Simulation summary

Within r2SCAN meta-GGA, a Pb_In center (site 2 of 5) in In5AlAs4Sb2 in P3m1 (1 out of 15) is found to have an a-axis length of 4.387 Å, a c-axis lattice parameter of 21.63 Å, an average distance from the dopant site to its 4 nearest neighbors of 2.798 Å and a ΔV/V (per-atom volumes) of 1.148 %.
Within DFT-LDA, a sheet of CoSbS3 in C2/m (2 layers) is found to have a calculated E_g of 0.15 eV.
Ti3RhPt2 in P4/mmm was studied in WC (remark: doubtful: it includes the strain energy of another functional's geometry), where its heat of formation equals -0.86 eV per atom.
Pb3S2Se (1 0 0) in P21/m (d_slab = 14.6 Å) was studied in LAK, where its valence band maximum below the vacuum level equals 4.86 eV.
Within rSCAN, rutile SnO2 in P42/mnm is found to have a calculated max. energy gap near E_F of 1.613 eV and a calculated energy gap between occupied and unoccupied states of 1.613 eV. As measured, it has a band gap of 3.8 eV (rutile, powder, UV-vis-NIR diffuse reflectance).
The (001) surface of CaGeO3 in C2/c (10.7 Å film) was studied in GGA-PBEsol, where its E_vac − E_CBM equals 3.00 eV.
Within r²SCAN+rVV10, the (010) surface of FeTa2O6 in C2/m (7.5 Å film) is found to have a magnetic moment of 0.44 μ_B/atom.
Mo3VSe6Te2 in Cm was studied in r²SCAN+rVV10, where its DOS within ~0.4 eV of E_F equals 0.440 states/eV per atom.
Within HSE06 hybrid DFT, a Te_As center (next to 4 In) in In7GaAs8 in I-4m2 (1 out of 16) is found to have a calculated energy gap between occupied and unoccupied states of 0.000 eV.
Within Stillinger-Weber (force field), ZnHgSe2 in Cm is found to have an elastic Debye temperature θ_D of 204.4 K.
Within GGA-PBEsol, InAl4As3Sb2 in Imm2 is found to have a min. optical phonon freq. at Γ (imag. as negative) of 47.05 cm-1.
Within GGA-PBEsol, Ta5Nb6Pd in Immm (remark: without LO-TO splitting) is found to have a maximum zone-center phonon frequency (no LO-TO splitting) of 214 cm-1.
Zr6Fe7 (10-11) in R-3m (d_slab = 4.2 Å) was studied in r2SCAN meta-GGA, where its electron work function equals 3.50 eV.
Within r²SCAN+SOC, LaAlGe in P63/mmc (remark: doubtful) is found to have a DOS within ~0.4 eV of E_F of 0.337 states/eV per atom.
An As_S center (site 3 of 5) in Mg3Cd3S5Te in Cm (1 out of 15) was studied in HSE06 hybrid DFT, where its calculated max. energy gap near E_F equals 1.707 eV and its calculated energy gap between occupied and unoccupied states equals 0.000 eV.
A Nb_Al center in CsCl-type ruthenium aluminide (1 out of 16) was studied in HSE06 hybrid DFT, where its DOS within ~0.4 eV of E_F equals 0.549 states/eV per atom.
Within r2SCAN meta-GGA, tetragonal silver tantalate (1 0 0) (d_slab = 8.3 Å) is found to have a surface energy of 1.20 J m⁻².
Within GGA-PBEsol, a B_i^0 center in Ta5NbMo6 in Immm (pure-element reservoirs, 24-atom supercell) is found to have an E_form of 1.38 eV.
GeTiTe3 in R-3 was studied in rVV10, where its a-axis length equals 7.008 Å, its c-axis lattice parameter equals 20.75 Å, its ρ equals 5.682 g/cm3, its average nearest-neighbor distance equals 2.663 Å and its average spacing between adjacent layers equals 6.916 Å.
MgHgCd2S4 in Cm was studied in MACE-MPA-0 (machine-learned potential), where its V/N equals 25.7 A^3/atom.
Within r2SCAN meta-GGA, LaLuTa2N4O2 in Fmm2 is found to have a heat of formation of -2.16 eV per atom.
A H_i^0 center in PdAl6Ge2 in P31m (pure-element reservoirs, 27-atom supercell) was studied in MACE-MPA-0 (machine-learned potential), where its E_form equals 0.23 eV.
Within optB88-vdW, Mo2W2Cr9 in R3m is found to have a DOS within ~0.4 eV of E_F of 1.188 states/eV per atom.
Within DFT-LDA, a freestanding sheet of CoTeBr in Pmmn (1-layer) (remark: doubtful: it includes the strain energy of another functional's geometry) is found to have a heat of formation of -0.40 eV per atom.
The (001) surface of wolframite-type MgWO4 in P2/c (9.9 Å film) was studied in PBE0@PBE, where its valence band maximum below the vacuum level equals 8.78 eV.
Within r²SCAN+rVV10, a freestanding sheet of CaTlTeI in R3m (1-layer) is found to have a cleavage energy of 0.33 J m⁻².
A freestanding sheet of Ca2MnI6 in P-31m (1-layer) was studied in PBEsol+DMFT, where its max. long-lived d moment (PM state) equals 4.875 μ_B and its largest unscreened (instantaneous) d-shell local moment equals 4.888 μ_B.
RuOsTe4 in P2/m was studied in GGA-PBEsol, where its min. optical phonon freq. at Γ (imag. as negative) equals 97.30 cm-1.
The (11-20) surface of dhcp FeH in P63/mmc (3.9 Å film) was studied in GGA-PBEsol, where its surface energy equals 2.41 J m⁻².
The (001) surface of VIr2 in I41/amd (17.3 Å film) was studied in GGA-PBEsol, where its DOS within ~0.2 eV of E_F equals 1.040 states/eV per atom, its spin polarisation near the Fermi level equals 7.28 % and its maximum site-projected spin moment equals 0.176 μ_B.
Within r2SCAN meta-GGA, a neutral V vacancy in NbVO5 in P4/nmm (28-atom cell) is found to have an average outward relaxation of the first-neighbor shell around the defect of -0.066 Å and a largest displacement of a host atom of 0.178 Å.
Within HSE06 hybrid DFT, Ti2NbMoC4 (11-20) in R-3m (d_slab = 4.6 Å) is found to have a calculated E_g of 0.00 eV.